Simulation summary

## NbS2 in R-3m, -2% uniaxial strain along [11-20]
r2SCAN+D3(BJ) results
average volume per atom: 19.6 Å³/atom

## Al8IrRh5 in P2/m, -0.75% biaxial strain in the (001) plane
DFT-r2SCAN results
average volume per atom: 14.5 Å³/atom

## Fe8Ni3Pt2Rh3 in Amm2
MACE-MPA-0 (machine-learned potential) results
average volume per atom: 13.0 Å³/atom

## CoGaS8W4 in F-43m
DFT-PBEsol results
average volume per atom: 16.8 Å³/atom

## Sc2SnS4 in Cmcm
MACE-MPA-0 (machine-learned potential) results
average volume per atom: 21.5 Å³/atom

## Fe6Ga2N in P4/mmm
DFT-r2SCAN results
remark: doubtful
average volume per atom: 11.7 Å³/atom

## InNi3S2Sn in R-3m, +0.75% biaxial strain in the (0001) plane
HISS results
average volume per atom: 16.0 Å³/atom

## Br6In2RbY in R3
DFT-r2SCAN results
average volume per atom: 39.5 Å³/atom

## NaNbSe2 in P-6m2
LAK results
average volume per atom: 21.3 Å³/atom
observed: NaNbSe2 (P63/mmc): volume = 20.10 Å³/atom (diffraction)

## BiFeO6Y2 in R3
r2SCANh results
remark: not the ground state
average volume per atom: 13.8 Å³/atom

## ordered Ge0.5Si0.5O2 in Fdd2, +1.5% uniaxial strain along [001]
vdW-DF-cx results
average volume per atom: 15.2 Å³/atom

## Sc2GaAlN4 in P4mm
PET-OMat-S (machine-learned potential) results
average volume per atom: 10.5 Å³/atom

## Cu6Fe2ZrS8 in P-4m2
DFT-r2SCAN results
remark: not the ground state
average volume per atom: 18.0 Å³/atom

## As2La4PSb in Cmmm, -0.75% biaxial strain in the (001) plane
CHGNet 0.3.0 (machine-learned potential) results
average volume per atom: 29.7 Å³/atom

## Mg3CuN in Pm-3m
DFT-PBEsol results
average volume per atom: 14.8 Å³/atom

## Cs2F6LiRh in Fm-3m
MS2 results
average volume per atom: 15.9 Å³/atom